We ran MACE-MPA-0 (machine-learned potential) on InGaNAs (R3m) and found that its volume is 19 Å³/atom.
When PdAuCoSn₂ (P3m1, trigonal) is calculated with PET-OMat-S (machine-learned potential), the volume is 19 Å³/atom.
When AlB2-type scandium diboride is calculated with DFT-HSE06, the volume is 10 Å³/atom. As measured, it has a volume of 10.08 Å³/atom (diffraction).
When MgCd2S3 (P-3m1) is calculated with DFT-PBEsol, the volume is 19 Å³/atom.
When SrCaNI (P3̄m1, trigonal) (-0.5% biaxial strain in the (0001) plane) is calculated with r²SCAN+SOC, the volume is 25 Å³/atom.
When Rb₂AuAgTe₂ (C2/m, monoclinic) is calculated with optB88-vdW, the volume is 40 Å³/atom.
We ran r²SCAN+D4 on Sb₂Se₂Te (R3̄m, rhombohedral) (at 3 GPa) and found that its volume is 27 Å³/atom. Measurements on Sb2Se2Te (R3m) at ambient pressure find a volume of 28.79 Å³/atom (diffraction).
When BaMgPt₂Si (I4̄m2, tetragonal) is calculated with PET-MAD-S 1.6 (machine-learned potential), the volume is 21 Å³/atom.